ordered Sn₀.₁₂₅Si₀.₈₇₅C [Cm], under uniaxial strain of -4.5% in the [001] direction | PBE | lattice parameter a 21.41 angstrom | b 3.191 angstrom | c-axis length 5.224 angstrom | mass density 3.947 g/cm^3 | mean nearest-neighbour distance 1.879 angstrom | shortest Si–neighbor distance in the first coordination shell 1.805 angstrom
elpasolite Cs₂LiLaCl₆ [Fm3̄m] | LDA | average ε∞ 3.058 | directionally averaged long-wavelength refractive index 1.749 | birefringence Δn (ne − no) 0.000
In2AlN3 [P63mc] | PBE0@PBE | calculated band gap 2.10 eV
gallium sulfide (GaS) [P6₃mc], lattice parameters set to GaSe values | PBE+D3(BJ) | calculated band gap 0.86 eV [measured: unstrained GaS (P63/mmc): band gap 2.5 eV]
strontium lead titanium oxide (SrPbTi₂O₆) [Fm3̄m] | PBEsol (remark: without LO-TO splitting) | highest optical phonon frequency at Γ 816 cm-1
B1 TiC, (001)-plane biaxial strain: +1.5% | GFN1-xTB (tight binding) (remark: without LO-TO splitting) | highest optical phonon frequency at Γ 414 cm-1
VSnS2Se2 [P3m1], +1% biaxial strain in the (0001) plane | PBE+D3(BJ) | lattice parameter a 3.584 angstrom | c-axis length 11.67 angstrom | mass density 5.009 g/cm^3 | mean nearest-neighbour distance 2.528 angstrom | shortest S–neighbor distance in the first coordination shell 2.403 angstrom | maximum distance from S to its first-shell neighbors 2.567 angstrom
Cd₂Zn₃S₄Se [R3m] | PBEsol | V/N 22.0 Å^3/atom
Mo₃TaS₆Se₂ [P3m1], (0001)-plane biaxial strain: -4.5% | LDA | density of states within about 0.4 eV of the Fermi energy 0.204 states/eV per atom
cubic SrTiO3 [Pm-3m], +2% uniaxial strain along [110], other dimensions held | PBEsol (remark: without LO-TO splitting) | highest optical phonon frequency at Γ 522 cm-1 [measured: unstrained SrTiO3 (cubic perovskite, Pm-3m): highest zone-centre phonon 546.1 cm⁻¹ (single crystal, 300 K, FTIR reflectivity)]
ordered Hf₀.₅Zr₀.₅ [R3̄m] | PBE | longitudinal acoustic velocity (polycrystalline average) 3.939 km/s | transverse acoustic velocity vT in polycrystalline form 1.941 km/s | Debye characteristic temperature from elastic data 228.4 K
marcasite-type RuAs₂, [010] axis strained by +1.5%, remaining dimensions unchanged | GW (G₀W₀@PBE) | calculated band gap 0.79 eV [measured: unstrained RuAs2 (Pnnm): band gap 0.69 eV (powder, temperature-dependent resistivity)]
ordered Ta₀.₅Nb₀.₅Sb [Cm] | PBEsol (remark: doubtful) | modulus of rigidity (Hill average) 67.15 GPa | polycrystalline Young's modulus (Hill) 174.4 GPa | polycrystalline Poisson's ratio ν (Hill average) 0.298 | longitudinal acoustic velocity (polycrystalline average) 4.743 km/s | transverse acoustic velocity vT in polycrystalline form 2.542 km/s | Debye characteristic temperature from elastic data 308.0 K
fluorite-type LuH₂ | PBEsol | lowest zone-center optical phonon frequency (negative if imaginary) 1001 cm-1
Pb₄Sn₂Se₄TeS [Amm2] | r2SCAN (remark: doubtful: it includes the strain energy of another functional's geometry) | formation enthalpy -0.54 eV/atom
zinc-blende GaAs, +3% biaxial strain in (001), no Poisson relaxation | GFN1-xTB (tight binding) | lowest zone-center optical phonon frequency (negative if imaginary) 189.9 cm-1
lead ruthenium tantalum oxide (Pb₂RuTaO₆) [Pmm2] | AM05 | density of states within about 0.2 eV of the Fermi energy 0.338 states/eV per atom | degree of spin polarisation around EF -29.28 % | largest local magnetic moment (spin contribution) 0.650 Bohr magnetons
In₅N₂As₃ [R3m], under uniaxial strain of +0.8% in the [0001] direction | PBEsol | V/N 22.7 Å^3/atom
MoB2 [P63/mmc], +1.5% biaxial strain in the (11-20) plane | PBEsol | density of states within about 0.2 eV of the Fermi energy 0.207 states/eV per atom | strain energy Es 8.747 meV per atom | average in-plane normal stress (+ tensile, − compressive) 10.25 GPa
potassium niobium oxide (KNbO₃) [Pm3̄m], under uniaxial strain of -1.6% in the [111] direction | GW (G₀W₀@PBE) | calculated band gap 2.38 eV
indium lithium oxide (InLi₇O₄) [C2/m] | MACE-MPA-0 (machine-learned potential) (remark: without LO-TO splitting) | highest optical phonon frequency at Γ 808 cm-1
LaOCl [P4/nmm] | HSE06@PBE | calculated band gap 6.05 eV
InB2N2Sb [P3m1], at 1.5 GPa | r2SCAN+D3(BJ) | lattice parameter a 2.780 angstrom | c-axis length 10.64 angstrom | mass density 6.669 g/cm^3 | mean nearest-neighbour distance 1.868 angstrom | shortest N–neighbor distance in the first coordination shell 1.610 angstrom | maximum distance from N to its first-shell neighbors 1.665 angstrom
HgS [P63mc], +2.25% biaxial strain in the (0001) plane, other dimensions held | PBEsol | lowest zone-center optical phonon frequency (negative if imaginary) 22.87 cm-1
ordered CdSe₀.₂₅Te₀.₇₅ [P4/mmm] | PBEsol | V/N 26.0 Å^3/atom
ScVCu2 [P4/mmm] | SevenNet-l3i5 (machine-learned potential) | lowest zone-center optical phonon frequency (negative if imaginary) 144.6 cm-1
lead nickel telluride (Pb₂Ni₂Te₅) [P3̄m1] | rVV10 | density of states within about 0.2 eV of the Fermi energy 0.593 states/eV per atom
Mg₂SnSiN₄ [C2], (001)-plane biaxial strain: +1.2% | SevenNet-l3i5 (machine-learned potential) | strain energy Es 2.847 meV per atom | average in-plane normal stress (+ tensile, − compressive) 3.011 GPa
LaBi2FeO6 [R3] | PET-OMat-S (machine-learned potential) | lowest zone-center optical phonon frequency (negative if imaginary) 75.49 cm-1
cesium niobium fluoride (CsNbF₆) [R3̄], under uniaxial strain of -0.5% in the [0001] direction | PBEsol (remark: without LO-TO splitting) | highest optical phonon frequency at Γ 656 cm-1
GeTiO₃ [Amm2], under 16 GPa | MACE-MPA-0 (machine-learned potential) | V/N 11.1 Å^3/atom
L12 Ni₃Pd | PBE | net magnetic moment μ 0.61 μB/atom [measured: Ni0.75Pd0.25 (alloy, Fm-3m): saturation moment per atom 0.59 μB]